DFT results

## orthorhombic Sc$_9$NiPd$_2$ in #71
GGA-PBEsol results
DOS within ~0.4 eV of E$_F$: 1.057 states/eV per atom
Hill shear modulus: 41.88 GPa
Hill-averaged Young's modulus: 105.5 GPa
maximum phonon frequency at Γ (simulation cell): 247.3 cm-1
energy of mixing ΔE$_{mix}$ (reference states: Sc$_3$Ni and Sc$_3$Pd, both in space group Immm): 4.265 meV per atom
Poisson's ratio ν$_H$ in the Hill approximation: 0.259

## FrPdO2 in Cmcm
HSE results
DOS within ~0.4 eV of E$_F$: 0.432 states/eV per atom

## orthorhombic Ba$_3$CaIr$_2$Ag$_2$N$_2$ in #69
rev-vdW-DF2 results
DOS within ~0.4 eV of E$_F$: 0.394 states/eV per atom

## orthorhombic MgZnLa$_4$N$_4$ in #65
rev-vdW-DF2 results
DOS within ~0.4 eV of E$_F$: 0.340 states/eV per atom

## monoclinic La$_3$Y$_3$Bi$_3$Te$_2$Se in #8
r2SCAN+D3(BJ)-ATM results
DOS within ~0.4 eV of E$_F$: 0.461 states/eV per atom
energy of mixing ΔE$_{mix}$ (reference states: LaYBiTe and LaYBiSe, both in space group R3m): 7.388 meV per atom

## tetragonal Hf$_6$MoWCo$_4$ in #139
MS2 results
DOS within ~0.4 eV of E$_F$: 0.843 states/eV per atom

## triclinic Ta$_2$W$_2$Ti in #2
DFT-LDA results
DOS within ~0.4 eV of E$_F$: 1.063 states/eV per atom

## cubic Ru$_4$Zn$_3$NiP$_4$ in #215
DFT-LDA results
remark: doubtful
DOS within ~0.4 eV of E$_F$: 0.548 states/eV per atom

## hexagonal TaNbC$_2$ in #174
GGA-PBEsol results
DOS within ~0.4 eV of E$_F$: 0.526 states/eV per atom
Hill shear modulus: 85.99 GPa
Hill-averaged Young's modulus: 232.5 GPa
C11: 310.9 GPa
C12: 216.5 GPa
C13: 208.7 GPa

## orthorhombic Ta$_3$Nb$_5$Pt$_2$ in #38
r2SCAN+D3(BJ) results
DOS within ~0.4 eV of E$_F$: 0.988 states/eV per atom
energy of mixing ΔE$_{mix}$ (reference states: Ta$_4$Pt and Nb$_4$Pt, both in space group Fmmm): 3.470 meV per atom

## Ba2Zn2Al in C2/m
SOGGA results
DOS within ~0.4 eV of E$_F$: 0.666 states/eV per atom

## Ca4SnAs7 in Cm
HSE results
DOS within ~0.4 eV of E$_F$: 0.169 states/eV per atom

## orthorhombic B$_5$N$_3$As$_2$ in #38
HSE results
DOS within ~0.4 eV of E$_F$: 0.111 states/eV per atom

## monoclinic Ca$_2$HfZrSbP$_3$ in #6
GGA-PBEsol results
DOS within ~0.4 eV of E$_F$: 0.223 states/eV per atom
Hill shear modulus: 46.59 GPa
Hill-averaged Young's modulus: 116.7 GPa
maximum phonon frequency at Γ (simulation cell): 319.1 cm-1
energy of mixing ΔE$_{mix}$ (reference states: Ca$_2$HfZrSb$_4$ and Ca$_2$HfZrP$_4$, both in space group P2/m): 40.43 meV per atom
Poisson's ratio ν$_H$ in the Hill approximation: 0.252

## Zr5Nb3Pd2 in Amm2
vdW-DF3-opt2 results
DOS within ~0.4 eV of E$_F$: 1.160 states/eV per atom

## trigonal TiTa$_5$C$_6$ in #164
r2SCAN-L results
DOS within ~0.4 eV of E$_F$: 0.312 states/eV per atom

## orthorhombic HfTa$_3$Pd$_2$Sb$_6$ in #42
HSE results
DOS within ~0.4 eV of E$_F$: 0.468 states/eV per atom
energy of mixing ΔE$_{mix}$ (reference states: Ta$_2$PdSb$_3$ and Hf$_2$PdSb$_3$, both in space group P$\bar{4}$m2): 9.666 meV per atom

## tetragonal TaNb$_2$Mo$_2$Rh in #107, at 16 GPa
HSE results
DOS within ~0.4 eV of E$_F$: 0.446 states/eV per atom

## MnFe2S4 in C2/m
r²SCAN results
remark: doubtful: it relaxed to a cell whose proportions differ from the given one's by over 8%
DOS within ~0.4 eV of E$_F$: 0.367 states/eV per atom
spin polarisation near the Fermi level: 4.30 %
largest single-site spin moment (m$_{max}$): 4.055 μ_B

## ScZrRu2 in I4/mmm
GGA-PBEsol results
DOS within ~0.4 eV of E$_F$: 0.505 states/eV per atom

## monoclinic La$_3$P$_2$ in #12
HSE results
DOS within ~0.4 eV of E$_F$: 0.571 states/eV per atom

## orthorhombic La$_4$Au$_3$Ge in #25
r²SCAN results
DOS within ~0.4 eV of E$_F$: 0.850 states/eV per atom

## trigonal TiMo$_3$S$_6$Te$_2$ in #156, -1.5% biaxial strain in the (0001) plane
r2SCAN-L results
DOS within ~0.4 eV of E$_F$: 0.174 states/eV per atom

## tetragonal Ti$_4$MoNi in #123
DFT-LDA results
DOS within ~0.4 eV of E$_F$: 1.405 states/eV per atom

## cubic MnGa$_4$ in #229, +2% biaxial strain in the (001) plane, other dimensions held
r2SCAN+rVV10 results
DOS within ~0.4 eV of E$_F$: 0.253 states/eV per atom
largest single-site spin moment (m$_{max}$): 2.121 μ_B
energy difference ΔE with respect to the unstrained lattice: 8.820 meV per atom
average in-plane stress (σ$_{xx}$ + σ$_{yy}$)/2 (tensile > 0): 3.921 GPa
measured: unstrained MnGa4 (cubic PtHg4 type, Im-3m): ordered moment 0.8 μB (for Mn, 1.5 K, neutron powder diffraction)

## orthorhombic CaMgAu$_2$Zn in #22
BEEF-vdW results
DOS within ~0.4 eV of E$_F$: 0.435 states/eV per atom

## monoclinic Y$_4$HfZrN$_6$ in #12, -3.6% biaxial strain in the (001) plane, other dimensions held
DFT-LDA results
DOS within ~0.4 eV of E$_F$: 0.181 states/eV per atom

## orthorhombic Ca$_2$Mg$_3$InZn$_4$ in #21
HSE results
DOS within ~0.4 eV of E$_F$: 0.432 states/eV per atom
maximum phonon frequency at Γ (simulation cell): 264.6 cm-1

## omega-WB$_2$
DFT-LDA results
DOS within ~0.4 eV of E$_F$: 0.272 states/eV per atom

## monoclinic W$_2$AlGaS$_8$ in #8, +4.5% shear strain between [010] and [100]
GGA-PBEsol results
DOS within ~0.4 eV of E$_F$: 0.194 states/eV per atom
energy difference ΔE with respect to the unstrained lattice: 5.383 meV per atom
shearing stress: 2.119 GPa

## tetragonal SrCu$_3$O$_4$ in #123
PBEsol+SOC results
DOS within ~0.4 eV of E$_F$: 0.341 states/eV per atom
largest single-site spin moment (m$_{max}$): 0.347 μ_B
magnitude of the largest atomic orbital magnetic moment: 0.055 μ_B

## TaWSe3S in Pm
rVV10 results
DOS within ~0.4 eV of E$_F$: 0.527 states/eV per atom
maximum phonon frequency at Γ (simulation cell): 344.0 cm-1